Computed values

compound, symmetry, case, functional, remark, result, expt.
Sc3Ga2Ge3, Cmcm, (021) surface, r2SCAN, -, work function Φ 4.04 eV, -
Ba8La15GaO32, "R-3m, no. 166", spin-restricted, HSE06, -, calculated band-gap energy 4.49 eV, -
Nb5S2, I4/mmm, -, r2SCAN+D4, -, D_calc 7.28 g cm⁻³; energy relative to the most stable decomposition products 46 meV/atom; density of states at the Fermi level 0.68 per eV per atom, -
Ta11V4, "P42/mnm, no. 136", -, MS2, -, D_calc 14.56 g cm⁻³; density of states at the Fermi level 0.90 per eV per atom, -
C40 NbSi2, "P6222, no. 180", -, r2SCAN+rVV10, -, modulus of rigidity 154 GPa; Young's modulus of elasticity 363 GPa, "shear modulus 153.2 GPa (single crystal, resonant ultrasound spectroscopy), Young's modulus 362 GPa"
Hg2ZnS3, Cmc21, S vacancy, the study of a defect in DD-RSH-CAM (with r2SCAN's lattice and size correction), -, "DD-RSH-CAM depth of the deepest anion vacancy defect level, measured from the nearer of the VBM and CBM 0.45 eV; DD-RSH-CAM donor ionization energy 0.45 eV", -
Sr2Pt7ZnP3, "I-4m2, no. 119", -, r2SCAN, -, D_calc 12.52 g cm⁻³; energy relative to the most stable decomposition products 8 meV/atom; atomisation energy per atom 5.11 eV atom⁻¹; density of states at the Fermi level 0.41 per eV per atom, -
Cu2HgSiTe2Se2, Fmm2, -, r2SCAN+rVV10, -, net magnetization 0.00 Bohr magnetons per atom, -
MnBe8Si7As12P4, "P1, no. 1", -, r2SCAN, the magnetic order is undecided, highest magnetic moment on any atom 3.48 Bohr magnetons; magnetisation μ0M 0.06 T; absolute spin polarisation at the Fermi level 100 %; ferromagnetic stabilization energy relative to the lowest competing magnetic order -2 meV per magnetic atom, -
Sc2Sb, "P4/nmm, no. 129", -, r2SCAN, -, elongation of the equilibrium crystal shape 1; equilibrium crystal shape (ECS) flatness 1.17; area-weighted mean surface energy from the Wulff construction 0.987 J/m^2; E_form (5 nm NP) -0.709 eV atom⁻¹; equilibrium crystal shape (ECS) sphericity Ψ 0.90, -
CrNbI6, "R3, no. 146", -, HSE06, -, calculated band-gap energy 0.94 eV, -
Cd3ZnS4, P-43m, -, r2SCAN+rVV10, -, calculated minimum direct energy gap 1.72 eV, -
LaPd6Si4, P-6m2, -, LDA, -, net magnetization 0.00 Bohr magnetons per atom, -
GaSb3O6, "Cmc21, no. 36", -, r2SCAN+rVV10, -, enthalpy of formation -1.48 eV atom⁻¹, -
AgCu7P8N16, "I-4, no. 82", -, Slack's formula on r2SCAN's elastic constants, -, "κL (Slack, 300 K) 6.8 W/(m K)", -
Sr23Ca8AgO32, "P4/mmm, no. 123", -, r2SCAN, -, net magnetization 0.02 Bohr magnetons per atom, -
Ta4BTe8, "Pbam, no. 55", phosphorus interstitial defect (P_i), r2SCAN+rVV10, -, binding energy of a single interstitial P atom -0.62 eV; ΔV on adding one P atom 60.0 Å^3; change in total cell magnetisation on addition of one phosphorus atom 0.00 Bohr magnetons, -
TiPd2, I4/mmm, -, r2SCAN, -, cell volume per atom 15.2 Å³/atom, -
CaTi3N4, "Pm-3m, no. 221", -, r2SCAN+rVV10, -, D_calc 4.81 g cm⁻³; energy relative to the most stable decomposition products 225 meV/atom; atomisation energy per atom 6.15 eV atom⁻¹; density of states at the Fermi level 0.29 per eV per atom, -
CeCo2Ge2, I4/mmm, (102) surface, r2SCAN, -, surface energy γ 1.51 J/m^2, -
MgSnAsP, I212121, interstitial Ar, "the study of a defect (r2SCAN+rVV10, against HSE06's band edges)", -, "defect formation energy for a midgap Fermi level, minimized over the allowed atomic chemical potentials 3.13 eV; midgap interstitial formation energy E_form relative to the elemental phase 3.13 eV", -
Pr5Si3, I4/mcm, -, r2SCAN, -, bulk modulus B 59 GPa, -
YHfN2, "R-3m, no. 166", -, PBEsol, -, enthalpy of formation -1.93 eV atom⁻¹, -
Fe4Co, "I4/mmm, no. 139", -, r2SCAN, -, highest magnetic moment on any atom 2.90 Bohr magnetons; magnetisation μ0M 2.51 T; absolute spin polarisation at the Fermi level 39 %; ferromagnetic stabilization energy relative to the lowest competing magnetic order 151 meV per magnetic atom, -